Simulation summary

formula	symmetry	system	method	remark	magnetization M [Bohr magnetons per atom]	observed
orthorhombic MnFeCo₂	No. 44	under biaxial strain of -1.2% in the (001) plane	DFT (PBEsol)	-	2.11	-
CdMnSe2	R-3m	-	WC	-	0.00	-
rhombohedral BiFeO₃	No. 161	-	PW91	not the ground state	0.58	BiFeO3 (perovskite): saturation moment per atom = 0.01 μB (in a saturating field, 5 K, weak ferromagnetism of canted antiferromagnet, epitaxial film, SQUID magnetometry)
tetragonal CsMn₂P₂	No. 139	-	DFT (LDA)	-	0.65	-
Cu2CoSiS4	I-42m	-	TPSS	-	0.00	-
orthorhombic MnO₂	No. 58	-	HSE03	-	0.00	-
monoclinic TaTiV₂O₈	No. 8	-	DFT (PBE)	-	0.25	-
trigonal PdNi	No. 164	under biaxial strain of -2% in the (0001) plane	DFT (PBE)	-	0.47	-
tetragonal Ba₂HfRuO₆	No. 123	under biaxial strain of -1.6% in the (001) plane	LAK	not the ground state	0.20	-
rhombohedral CrBr₃	-	-	vdW-DF-C09	-	0.75	saturation moment per atom = 0.7725 μB (SQUID magnetometry)
triclinic Li₄CrMn₃O₈	No. 2	-	PBE+U	-	0.06	-
CaCu5-type LaNi₅	-	under biaxial strain of -0.8% in the (0001) plane	PW91	-	0.23	-